a Pourbaix diagram (r2SCAN, with tabulated energies of ions and oxides) run on Bi2O2Se (space group I4/mmm, no. 139) finished: peak proportion of atoms other than oxygen and hydrogen passing into solution or the gas phase in the −0.7 to 0.7 V window at pH 1 = 100 %, Pilling–Bedworth ratio for the O-containing solids formed at the material's least stable point from −0.7 to 0.7 V at pH 1 = 0.0, highest energy above the Pourbaix hull at pH 1 for potentials from −0.7 to 0.7 V = 1.04 eV atom⁻¹
a Pourbaix diagram (r2SCAN, with tabulated energies of ions and oxides) run on HgSiO2 (space group P6/mmm) finished: peak proportion of atoms other than oxygen and hydrogen passing into solution or the gas phase in the −0.7 to 0.7 V window at pH 1 = 100 %, Pilling–Bedworth ratio for the O-containing solids formed at the material's least stable point from −0.7 to 0.7 V at pH 1 = 0.0, highest energy above the Pourbaix hull at pH 1 for potentials from −0.7 to 0.7 V = 0.32 eV atom⁻¹
a Pourbaix diagram (r2SCAN, with tabulated energies of ions and oxides) run on delafossite CuScO2 (space group R-3m, no. 166) finished: peak proportion of atoms other than oxygen and hydrogen passing into solution or the gas phase in the −0.7 to 0.7 V window at pH 1 = 100 %, Pilling–Bedworth ratio for the O-containing solids formed at the material's least stable point from −0.7 to 0.7 V at pH 1 = 0.0, highest energy above the Pourbaix hull at pH 1 for potentials from −0.7 to 0.7 V = 0.42 eV atom⁻¹